Compound, Space group, Case, Functional, Remark, Calculated band gap [eV], expt.
trigonal TiSiO4, #164, -, DFT-LDA, -, 3.23, -
cubic NaCu2, #227, -, DFT-LDA, -, 0.00, -
trigonal ordered In0.25Sc0.25Al0.5N, #156, at 9 GPa, WC, -, 1.68, -
orthorhombic ordered In0.5Al0.5P0.5As0.5, #25, -, GW (G0W0 from PBEsol), -, 1.66, -
tetragonal Ca2InSbO6, #123, -, HSE, -, 1.65, "Ca2InSbO6 (P21/c): band gap = 4.5 eV (powder, diffuse reflectance)"
monoclinic ordered BeZn0.5Cd0.5O2, #6, -0.5% uniaxial strain along [100], HSE06@PBE, -, 3.04, -
orthorhombic HfSi2O6, #21, -, HSEsol, -, 6.55, -
orthorhombic MoRe, #65, -, GGA-PBE, -, 0.00, "MoRe (phase not stated): band gap = 0 eV (a metal, no gap)"
monoclinic ordered Hf0.25Zr0.25Ti0.5N, #12, -, AM05, -, 0.00, -
B2 TiCo, -, -1.5% uniaxial strain along [111], SCAN, doubtful, 0.00, "unstrained TiCo (Pm-3m): band gap = 0 eV (a metal, no gap)"
tetragonal LaOBiS2, -, +1.5% uniaxial strain along [110], HSE06@PBE, -, 1.28, "unstrained LaOBiS2 (layered BiS2-type, P4/nmm): band gap = 1.1 eV (ceramic, 300 K, ultraviolet photoemission)"
NbNI, -, sheet, DFT-LDA, -, 0.00, -
cubic Cs4ZnCl6, #229, at 3 GPa, PBE0@PBE, -, 6.23, -
trigonal PtSnWSe6, #156, -, rev-vdW-DF2, -, 0.00, -
CaSnZr2O6, P4/mmm, -, HSE, -, 3.75, -
hexagonal Na6PBi, #187, +0.75% biaxial strain in the (0001) plane, r²SCAN, -, 0.36, -